DFT results

## RbPbI2Br (Pmmm)
DFT-LDA results
largest Rb–ligand distance in the first coordination shell: 4.362 Å

## Y3Sc2AlN6 (P2/m)
LAK results
computed electronic band gap: 0.86 eV

## antimony trisulfide, two-dimensional (2D) nanosheet, uniaxially strained in-plane by -2%, normal to a shortest lattice vector
DFT (PBEsol) results
computed electronic band gap: 1.08 eV

## AlCdInO4 (Imma, #74), ε_biax = +2.4% in the (001) plane
DFT (PBE) results
volume per atom: 12.8 Å³/atom

## InSbNi2O6 (R3)
DFT (PBEsol) results
remark: without LO-TO splitting
highest Γ-point phonon frequency: 622 1/cm
experimental value: highest zone-centre phonon 702 cm⁻¹ (single crystal, 300 K, polarized Raman scattering)

## ordered GaTe0.5Se0.5 (P-6m2, #187), ε_biax = -1.2% in the (0001) plane
DFT-LDA results
remark: without LO-TO splitting
highest Γ-point phonon frequency: 303 1/cm

## ordered Sn0.125Si0.875C (P3m1, #156), ε_biax = +0.8% in the (0001) plane
GFN1-xTB (tight binding) results
computed lowest direct bandgap: 2.612 eV

## ordered YSc0.5In0.5N2 (I4/mmm, #139), ε_biax = +2% in the (110) plane
PET-OMAD-S+D3(BJ) (machine-learned potential) results
remark: without LO-TO splitting
highest Γ-point phonon frequency: 493 1/cm

## Sn2TiZrO6 (P4/mmm)
DFT (r2SCAN) results
volume per atom: 13.1 Å³/atom

## Hg2SSe (R-3m)
DFT (r2SCAN) results
remark: doubtful: it includes the strain energy of another functional's geometry
E_f: -0.12 eV atom⁻¹

## W2SSe3, sheet, +1.6% uniaxial strain in its plane, at right angles to a shortest lattice vector
DFT (r2SCAN) results
remark: doubtful
conduction band minimum below the vacuum level: 4.02 eV

## ordered W0.125Mo0.875N (P3m1, #156)
AM05 results
density of states N(E) averaged over approximately EF ± 0.4 eV: 0.405 states/eV per atom

## ordered Ba0.5Sr0.5FCl (Imma, #74)
DFT (PBE) results
average electron effective mass: 0.59 m0

## lead bromide, two-dimensional (2D) nanosheet
DFT-LDA results
minimum optical phonon frequency ω_min at the Γ point (imaginary modes negative): 75.70 1/cm

## Hg2Sn2S3Te (Pmmm)
PET-OMat-S (machine-learned potential) results
remark: without LO-TO splitting
highest Γ-point phonon frequency: 202 1/cm

## S2Se4Sn3 (R3, #146)
DFT-LDA results
reciprocal of the direction-averaged inverse hole effective mass: 0.599 m0

## GeInO7ScSi (P1, #1), ε_biax = -1.2% in the (001) plane
r2SCANh results
computed lowest direct bandgap: 4.979 eV

## Ge2TaZr (P4/mmm, #123)
DFT (r2SCAN) results
volume per atom: 19.0 Å³/atom

## TaV (Cmmm, #65)
DFT (PBE) results
density of states N(E) averaged over approximately EF ± 0.2 eV: 1.714 states/eV per atom
average electron speed at the Fermi level: 3.879 10⁵ m/s

## ordered AlIn0.5Ga0.5S3 (P-6m2, #187)
DFT (PBE) results
remark: doubtful: the gap is so narrow that the bands may be inverted
average electron effective mass: 0.07 m0

## Hf3Si2 (P63/mmc)
r2SCAN+SOC results
computed electronic band gap: 0.00 eV

## rock-salt titanium nitride (Fm-3m, #225), at a pressure of 3 GPa
DFT (PBEsol) results
lattice parameter along the a axis: 4.197 Å
density: 5.560 g/cc
mean NN distance: 2.098 Å
minimum first-shell coordination distance d_min of N: 2.098 Å
largest N–ligand distance in the first coordination shell: 2.098 Å
volume change: -0.973 %
experimental value: TiN (cubic, Fm3m, Fm-3m) at ambient pressure: density 5.388 g/cm³ (theoretical (X-ray) density); TiN (rocksalt, Fm-3m) at ambient pressure: a = 4.238 Å

## TiFeO3 (R3c), +1.5% biaxial strain in the (0001) plane
DFT (PBEsol) results
magnetic moment: 0.80 μB/atom

## SiGe (P-6m2), -1% biaxial strain in the (10-10) plane
DFT (PBE) results
remark: without LO-TO splitting
highest Γ-point phonon frequency: 465 1/cm
experimental value: Si0.5Ge0.5 (diamond-type random alloy, Fd-3m): highest zone-centre phonon 490 cm⁻¹ (film, 300 K, Raman scattering)